DFT results

Calculations on L11 CuNi with DFT (LDA) yield a net spin moment of 0.00 Bohr magnetons per atom.

With HSE06@PBE, we obtain for rutile-type ZrO2 (space group P42/mnm) a theoretical bandgap energy of 5.61 eV. Experiment gives ZrO2 (P21/c) a band gap of 5.5 eV.